Calculated properties

formula & symmetry & case & experiment & functional & remark & result \\
\hline
ZrTiAg8 & C2/m & - & - & PET-MAD-S 1.6 (machine-learned potential) & - & Voigt–Reuss–Hill shear modulus 34.87 GPa; aggregate Young's modulus Y (VRH) 94.34 GPa; VRH Poisson's ratio 0.353; longitudinal wave velocity of the polycrystalline aggregate 4.034 km/s; polycrystalline shear wave velocity 1.924 km/s; Debye temperature from elastic constants 247.4 K \\
orthorhombic ZrMnIr & #74 & (001) biaxial strain, ε = +0.75% & - & MACE-MPA-0 (machine-learned potential) & - & volume per atom 16.2 Å^3/atom \\
trigonal Ga₂Al₄Sb₃As₃ & #156 & - & - & r2SCAN+D3(BJ) & doubtful: it includes the strain energy of another functional's geometry & heat of formation -0.35 eV per atom \\
hexagonal HgSnSeTe & #186 & at a pressure of 1.5 GPa & - & HSE06 & - & computed minimum direct band gap 0.640 eV; median energy of optical excitations 3.268 eV \\
Ba2Mg4InSn3 & P-4m2 & - & - & r²SCAN & - & volume per atom 29.2 Å^3/atom \\
orthorhombic Au₃Cd₄ & #71 & - & - & PBEsol & - & volume per atom 18.7 Å^3/atom \\
trigonal CaBeAsH & #156 & in the unit cell of CaBePH & - & PBEsol & - & elastic stiffness coefficient c13 43.10 GPa; elastic stiffness coefficient c33 119.3 GPa; elastic stiffness coefficient c44 68.88 GPa; VRH Poisson's ratio 0.202; longitudinal wave velocity of the polycrystalline aggregate 6.737 km/s; polycrystalline shear wave velocity 4.117 km/s \\
Ta8Co & I4/mmm & -3% biaxial strain in the (001) plane & - & PBEsol+DMFT & - & largest lasting magnetic moment of any d shell in the paramagnetic regime 0.224 μB; largest instantaneous d-shell magnetic moment 1.500 μB; ratio of the quasiparticle effective mass to the band mass 1.056 \\
TiW2Mo4Al & R-3m & R-3m order with 50% unlike pairs & - & r²SCAN & - & ρ_calc 10.97 g/cc; mean nearest-neighbour distance 2.692 angstrom; lattice constant a 4.466 angstrom; c lattice constant 43.46 angstrom \\
HfAuZn4 & P6/mmm & -1.6% uniaxial strain along [0001] & - & r²SCAN & - & volume per atom 15.6 Å^3/atom \\
orthorhombic La₃Ag₂NiGa₂Sn & #44 & - & - & LDA & doubtful: it includes the strain energy of another functional's geometry & heat of formation -0.47 eV per atom \\
Fe5GaIn2 & P4/mmm & at 15 GPa & - & r²SCAN & - & volume per atom 13.1 Å^3/atom \\
tetragonal Y₃Ru₂In & #123 & - & - & WC & - & DOS near E_F (about ±0.2 eV) 0.534 states/eV per atom \\
hexagonal La₂O₂S & - & - & formation enthalpy -1724 kJ/mol (powder, average of compiled experimental values) & PBEsol & - & heat of formation -3.25 eV per atom \\
kesterite Cu₂ZnGeS₄ & #82 & -2% uniaxial strain parallel to [110] & - & r²SCAN & - & volume per atom 18.4 Å^3/atom \\
triclinic C₁₂H₁₂N₂Te₂ & #2 & +2.4% uniaxial strain parallel to [001] & - & r2SCAN+D3(BJ) & - & lattice constant a 6.741 angstrom; unit-cell parameter b 7.495 angstrom; c lattice constant 7.849 angstrom; ρ_calc 2.298 g/cc; mean nearest-neighbour distance 1.218 angstrom; minimum first-shell coordination distance d_min of H 1.082 angstrom \\